With DFT-LDA, we obtain for BaMg₂P₂ in P3̄m1 a V/N of 23.9 Å³/atom.
Calculations on AlBNP in P3m1 (at 2 GPa) with GGA-PBEsol yield a V/N of 11.3 Å³/atom.
Calculations on B2 ScAg in Pm-3m with PET-OMAD-S (machine-learned potential) yield a V/N of 19.3 Å³/atom. When ScAg (Pm-3m) is measured, the volume is 19.86 Å³/atom (diffraction).
Calculations on TaIrNiAl in P4mm with r²SCAN yield a V/N of 13.8 Å³/atom.
Calculations on PbZnS₂ in P4̄m2 with RPBE yield a V/N of 28.3 Å³/atom.
Calculations on Mo₂NbCN₂ in P3m1 with optB86b-vdW yield a V/N of 10.5 Å³/atom.
With PBE+D3, we obtain for rocksalt MgSe a V/N of 20.4 Å³/atom.
With GGA-PBEsol, we obtain for CdPbSnSe₃ in P3m1 a V/N of 25.7 Å³/atom.
With vdW-DF, we obtain for rock-salt HfN in Fm-3m a V/N of 12.1 Å³/atom. When HfN (Fm-3m) is measured, the volume is 11.53 Å³/atom (diffraction).
With GGA-PBEsol, we obtain for 6H-SiC (starting from the P63mc structure) a V/N of 10.4 Å³/atom. In the lab, SiC (P63mc) shows a volume of 10.36 Å³/atom (6-layer polytype, diffraction).
With GGA-PBEsol, we obtain for Hf₃TiNi₄Sn₄ in P4̄3m a V/N of 18.0 Å³/atom.
With GGA-PBEsol, we obtain for HfPtSi in F4̄3m (+1.5% isotropic strain within the (111) plane) a V/N of 18.8 Å³/atom. When unstrained HfPtSi (Pnma) is measured, the volume is 15.91 Å³/atom (diffraction).
With GGA-PBEsol, we obtain for ordered Cd₀.₅Hg₀.₅S in P3m1 a V/N of 25.2 Å³/atom.
Calculations on AgTi in I4₁/amd with r²SCAN yield a V/N of 17.2 Å³/atom. In experiments on AgTi (P4/mmm), the volume is 17.17 Å³/atom (diffraction).
Calculations on B1 TaC with DFT-LDA yield a V/N of 10.8 Å³/atom. Experimentally, it has a volume of 11.04 Å³/atom (diffraction).
With GGA-PBE, we obtain for ordered Cd₀.₅Mg₀.₅Te in R3m a V/N of 35.3 Å³/atom.
Calculations on L12 YPt₃ with r²SCAN yield a V/N of 17.2 Å³/atom. In experiments on it, the volume is 16.93 Å³/atom (diffraction).
Calculations on AlB2-type TiB₂ with r²SCAN yield a V/N of 8.5 Å³/atom. In the lab, TiB2 (P6/mmm) shows a volume of 8.55 Å³/atom (diffraction).
Calculations on InAuPdSn in P3m1 with r²SCAN yield a V/N of 21.2 Å³/atom.
Calculations on Nb₂AlC MAX phase (6 GPa) with GGA-PBE yield a V/N of 14.2 Å³/atom.
Calculations on antifluorite Li₂S (-1% axial strain in the [111] direction) with GGA-PBE yield a V/N of 15.4 Å³/atom. In experiments on unstrained Li2S (Fm-3m), the volume is 15.62 Å³/atom (diffraction).
With r²SCAN, we obtain for CsCl-type MgAg a V/N of 18.0 Å³/atom. As measured, it has a volume of 16.85 Å³/atom (diffraction).
Calculations on RuCu₂Al in F4̄3m with GGA-PBEsol yield a V/N of 12.5 Å³/atom.
Calculations on Al₃NP₂ in P3m1 with PET-OMAD-S (machine-learned potential) yield a V/N of 16.8 Å³/atom.
With PET-MAD-S 1.6 (machine-learned potential), we obtain for TaMo₃ in Cmmm a V/N of 16.3 Å³/atom.
With WC, we obtain for NaCl-type SnS a V/N of 23.8 Å³/atom. Experiment gives it a volume of 24.39 Å³/atom (diffraction).
With r²SCAN, we obtain for GaAlP2 in P3m1 a V/N of 20.6 Å³/atom.
With revPBE+D3(BJ), we obtain for ZnSiN2 in R3m (-1.5% biaxial strain in the (0001) plane) a V/N of 10.2 Å³/atom.
Calculations on AlSb (4 GPa) with PET-OMAD-S (machine-learned potential) yield a V/N of 27.2 Å³/atom. Measurements on AlSb (F-43m) at ambient pressure find a volume of 28.86 Å³/atom (diffraction).
Calculations on gamma-TiCu with rev-vdW-DF2 yield a V/N of 14.1 Å³/atom. Experimentally, it has a volume of 14.22 Å³/atom (diffraction).
Calculations on B1 LiCl (+1.2% isotropic strain within the (001) plane) with GGA-PBEsol yield a V/N of 16.5 Å³/atom. As measured, unstrained LiCl (Fm-3m) has a volume of 17.00 Å³/atom (diffraction).
With r2SCAN+rVV10, we obtain for rock-salt CaS in Fm-3m (+1% uniaxial strain along [001]) a V/N of 23.1 Å³/atom. Measurements on unstrained CaS (Fm-3m) find a volume of 23.03 Å³/atom (diffraction).